Calculated properties

Within LDA, WMoS4 in P-6m2 (-1% biaxial strain in the (0001) plane) (remark: without LO-TO splitting) is found to have a highest zone-center phonon of 477 cm-1.

Within PBEsol, MgPd in Pm-3m, cubic (in the MgAg lattice) (remark: without LO-TO splitting) is found to have a highest zone-center phonon of 190 cm-1.

Fe2CoPd in P2/m, monoclinic was studied in EAM (force field) (remark: without LO-TO splitting), where its highest zone-center phonon equals 277 cm-1.

CdHgSSe in P3m1 (+1.6% uniaxial strain along [0001], other dimensions held) was studied in PBEsol+D3 (remark: without LO-TO splitting), where its highest zone-center phonon equals 278 cm-1.

SnSi5 in P3m1, trigonal was studied in LDA (remark: without LO-TO splitting), where its highest zone-center phonon equals 495 cm-1.

Pt4NiAl5 in P3m1, trigonal was studied in SevenNet-l3i5 (machine-learned potential) (remark: without LO-TO splitting), where its highest zone-center phonon equals 326 cm-1.

Within PET-OMat-S (machine-learned potential), B2PN in P-4m2, tetragonal ((001) in-plane biaxial strain of -0.8%) (remark: without LO-TO splitting) is found to have a highest zone-center phonon of 907 cm-1.

Zn6S5Te in P3m1, trigonal was studied in PET-OMat-S (machine-learned potential) (remark: without LO-TO splitting), where its highest zone-center phonon equals 328 cm-1.

Within PET-OMat-S (machine-learned potential), Hf3VO8 in Amm2, orthorhombic (remark: without LO-TO splitting) is found to have a highest zone-center phonon of 708 cm-1.

Within RPBE, iridium oxide in P4_2/mnm, tetragonal (remark: without LO-TO splitting) is found to have a highest zone-center phonon of 704 cm-1. In the lab, it shows a highest zone-centre phonon of 752 cm⁻¹ (rutile, A1g, highest of Raman-active modes only, Raman scattering).

Within r²SCAN, actinium nitride in P6_3mc, hexagonal ((0001) in-plane biaxial strain of +1.5%) (remark: without LO-TO splitting) is found to have a highest zone-center phonon of 366 cm-1.

Within AM05, CdZnO2 in P3m1 (at 10 GPa) (remark: without LO-TO splitting) is found to have a highest zone-center phonon of 608 cm-1.

zirconium disulfide in P4_2/nmc, tetragonal was studied in MACE-MPA-0 (machine-learned potential) (remark: without LO-TO splitting), where its highest zone-center phonon equals 328 cm-1. When ZrS2 (1T trigonal, P-3m1) is measured, the highest zone-centre phonon is 334 cm⁻¹ (300 K, micro-Raman spectroscopy).

Within rev-vdW-DF2, boron nitride in Fmm2, orthorhombic ((010) in-plane biaxial strain of +1.2%) (remark: without LO-TO splitting) is found to have a highest zone-center phonon of 1277 cm-1. In the lab, unstrained BN (hexagonal, P63/mmc) shows a highest zone-centre phonon of 1370 cm⁻¹ (Lorentz oscillator parameters from literature infrared data).

Within r²SCAN+rVV10, PZT 50/50 in P4mm, tetragonal ((001) in-plane biaxial strain of +1.2%) (remark: without LO-TO splitting) is found to have a highest zone-center phonon of 806 cm-1.

rock-salt lead telluride was studied in LDA (remark: without LO-TO splitting), where its highest zone-center phonon equals 49 cm-1. In experiments on it, the highest zone-centre phonon is 31.46 cm⁻¹ (rocksalt, 296 K, inelastic neutron scattering).

dhcp copper (uniaxially strained by +1.5% along [11-20]) was studied in PBEsol (remark: without LO-TO splitting), where its highest zone-center phonon equals 273 cm-1.

Mg2GeSiO6 in R3, rhombohedral was studied in PBEsol (remark: without LO-TO splitting), where its highest zone-center phonon equals 728 cm-1.

Cd3HgSTe3 in Pm, monoclinic was studied in RPBE (remark: without LO-TO splitting), where its highest zone-center phonon equals 249 cm-1.

Within PBEsol, MoCoSi in F-43m, cubic (remark: without LO-TO splitting) is found to have a highest zone-center phonon of 331 cm-1.

Within MACE-MPA-0 (machine-learned potential), lithium thioindate in P3m1, trigonal (remark: without LO-TO splitting) is found to have a highest zone-center phonon of 384 cm-1. Measurements on LiInS2 (Pna21) find a highest zone-centre phonon of 400.4 cm⁻¹ (single crystal, polarized infrared reflectivity fit).

Sr2AlBiO6 in P4/mmm, tetragonal was studied in MACE-MPA-0 (machine-learned potential) (remark: without LO-TO splitting), where its highest zone-center phonon equals 725 cm-1.

YPb3 in Pm-3m was studied in LDA (remark: without LO-TO splitting), where its highest zone-center phonon equals 128 cm-1.

Ba2TiNbO6 in P4/mmm, tetragonal (pressurized to 7.5 GPa) was studied in MACE-MPA-0 (machine-learned potential) (remark: without LO-TO splitting), where its highest zone-center phonon equals 525 cm-1.